DFT results

SnTeSe in P3m1, #156
functional: r2SCAN+rVV10
remark: doubtful: it includes the strain energy of another functional's geometry
formation enthalpy: -0.3 eV/atom

β-gallium(II) selenide in P6$_{3}$/mmc, #194, -0.5% [0001] uniaxial strain
functional: HSE06+D3
cell volume per atom: 25 Å^3/atom
measured: unstrained GaSe (P63/mmc): volume = 24.24 Å³/atom (diffraction)

Sr$_{2}$Cu$_{2}$O$_{5}$ in Pbam, #55, +2.4% [100] uniaxial strain
functional: DFT-r2SCAN
lattice parameter along the a axis: 5.610 Å
lattice parameter b: 10.82 Å
c-axis lattice parameter: 3.681 Å
density: 5.684 g cm⁻³
average nearest-neighbor distance ⟨d$_{NN}$⟩: 2.021 Å
minimum first-shell distance around Cu: 1.848 Å
measured: Sr2Cu2O5 (Pbam): a = 5.424, b = 10.837, c = 3.731 Å (powder X-ray diffraction, on the paper's own axes)

NbMo$_{8}$ in I4/mmm, #139, (001) in-plane biaxial strain of +0.5%
functional: DFT-r2SCAN
lattice parameter along the a axis: 9.545 Å
c-axis lattice parameter: 3.156 Å
density: 9.938 g cm⁻³
average nearest-neighbor distance ⟨d$_{NN}$⟩: 2.722 Å
minimum first-shell distance around Mo: 2.696 Å
longest Mo bond length in the first coordination shell: 2.774 Å

NbAu$_{2}$ in P6/mmm, #191, (11-20) in-plane biaxial strain of -1.5%
functional: DFT-PBEsol
N(E) within ~0.2 eV of E$_{F}$: 0.315 states/eV per atom
strain energy per atom: 9.592 meV per atom
average in-plane stress (tensile positive): -6.312 GPa

Sn$_{5}$S$_{2}$SeTe$_{2}$ in I4mm, #107
functional: mTASK
R at 589 nm: 53.18 %
RI at 589 nm: 4.706
k (589 nm): 2.765
RI at 193 nm: 1.041
k (193 nm): 1.782

Fe$_{2}$AgAl$_{3}$ in P4/mmm, #123
functional: MACE-MPA-0 (machine-learned potential)
bulk modulus K: 133 GPa

body-centered cubic elemental tin, at a pressure of 3 GPa
functional: DFT-PBEsol
N(E) within ~0.2 eV of E$_{F}$: 0.543 states/eV per atom
average band velocity magnitude at E$_{F}$: 15.60 10⁵ m/s

Sr2ZrTiO6 in Fm-3m
functional: LDA+U
remark: doubtful
orientationally averaged effective hole mass (harmonic average): 1.173 mₑ

LuGaCl$_{6}$ in C2, #5
functional: PET-MAD-S 1.6+D3(BJ) (machine-learned potential)
G$_{H}$: 9.53 GPa
Young's modulus (Voigt–Reuss–Hill average): 24.03 GPa
Poisson's ratio ν$_{H}$ in the Hill approximation: 0.260

InAlPAs in Pmm2, #25, at a pressure of 1.5 GPa
functional: DFT-PBEsol
cell volume per atom: 24 Å^3/atom

Zn$_{2}$Cd$_{2}$S$_{3}$Se in P4/mmm, #123
functional: DFT-HSE06
N(E) within ~0.2 eV of E$_{F}$: 0.030 states/eV per atom

MgZnO$_{2}$ in C2/m, #12, under biaxial strain of +3% in the (001) plane, other dimensions fixed
functional: DFT-HSE06
calculated direct gap E$_{g}$,dir: 3.608 eV
measured: MgZnO2 (alloy, P63mc): band gap = 4.5 eV (film)

CuAu-type InGaP$_{2}$, constrained to the InAlP$_{2}$ lattice
functional: DFT (LDA)
electron band mass: 0.06 mₑ
measured: InGaP2 (alloy, F-43m): electron mass = 0.092 m_e (film, optically detected cyclotron resonance)

Co$_{12}$Ag$_{3}$Pd in P-6m2, #187
functional: MACE-MPA-0 (machine-learned potential)
cell volume per atom: 13 Å^3/atom

Ir$_{2}$Rh$_{3}$Ag in P3m1, #156, constrained to the Ir$_{2}$Co$_{3}$Ag lattice
functional: WC
N(E) within ~0.2 eV of E$_{F}$: 1.041 states/eV per atom

SrCaMg$_{2}$Cu$_{4}$ in P4/mmm, #123
functional: mTASK
N(E) within ~0.4 eV of E$_{F}$: 0.388 states/eV per atom

La$_{2}$NiCuGe$_{2}$ in P-6m2, #187, (0001) in-plane biaxial strain of +1%
functional: MACE-MPA-0 (machine-learned potential)
strain energy per atom: 1.558 meV per atom
average in-plane stress (tensile positive): 1.119 GPa

LuAg7O12 in Im-3
functional: DFT-r2SCAN
cell volume per atom: 12 Å^3/atom

Nb$_{6}$FeSb$_{2}$ in P-62m, #189
functional: HISS
N(E) within ~0.2 eV of E$_{F}$: 0.449 states/eV per atom

MnRh$_{2}$Ga in Fm-3m, #225, spin-parallel state
functional: r2SCAN-L
cell volume per atom: 14 Å^3/atom

Sc$_{5}$Ag$_{4}$Cd in P4/mmm, #123
functional: DFT-r2SCAN
C$_{44}$: 50.46 GPa
Poisson's ratio ν$_{H}$ in the Hill approximation: 0.312
speed of sound (longitudinal, polycrystalline): 4.600 km s⁻¹
polycrystalline transverse sound velocity: 2.402 km s⁻¹
Debye temperature (elastic): 293.2 K

NbCo$_{8}$ in I4/mmm, #139, constrained to the MnCo$_{8}$ lattice
functional: DFT-r2SCAN
N(E) within ~0.2 eV of E$_{F}$: 0.952 states/eV per atom
spin polarization around the Fermi energy: -65.64 %
maximum spin magnetic moment on a single atom: 1.625 μ_B

C$_{10}$H$_{4}$Cl$_{5}$NO$_{2}$S in P-1, #2, -1% [001] uniaxial strain
functional: r2SCAN+D3(BJ)
calculated direct gap E$_{g}$,dir: 2.386 eV

MoP (molybdenum monophosphide) in P6$_{3}$/mmc, #194
functional: DFT (LDA)
cell volume per atom: 14 Å^3/atom
measured: MoP (P-6m2): volume = 14.35 Å³/atom (diffraction)

Nb3GaN in Cmcm, +0.8% biaxial strain in the (001) plane
functional: MACE-MPA-0 (machine-learned potential)
cell volume per atom: 15 Å^3/atom

W$_{2}$Mo$_{3}$N$_{5}$ in P-6m2, #187
functional: DFT-PBEsol
calculated energy gap: 0.0 eV

Co$_{3}$Pd$_{2}$Fe$_{3}$ in P3m1, #156, constrained to the Co$_{3}$Pd$_{2}$Ge$_{3}$ lattice
functional: PBEsol+DMFT
largest lasting magnetic moment of any d shell in the paramagnetic regime: 2.567 μ_B
maximum instantaneous local moment of a d shell: 2.787 μ_B

TiVCSi in P-3m1, #164, -0.8% [0001] uniaxial strain
functional: PET-OMAD-S (machine-learned potential)
strain energy per atom: 0.665 meV per atom
uniaxial stress σ (positive in tension): -2.197 GPa

Tl$_{2}$AsBi in I-42d, #122
functional: SevenNet-0 (machine-learned potential)
lowest optical-branch frequency at the BZ center (negative for an imaginary mode): 19.90 1/cm

TiIn$_{2}$AlO$_{6}$ in R3, #146, (0001) in-plane biaxial strain of +1%
functional: LAK
N(E) within ~0.2 eV of E$_{F}$: 0.437 states/eV per atom
spin polarization around the Fermi energy: 94.60 %
maximum spin magnetic moment on a single atom: 0.804 μ_B

NbMoC$_{2}$ in P-62m, #189
functional: DFT-r2SCAN
lattice parameter along the a axis: 5.160 Å
c-axis lattice parameter: 5.693 Å
density: 8.080 g cm⁻³
average nearest-neighbor distance ⟨d$_{NN}$⟩: 2.225 Å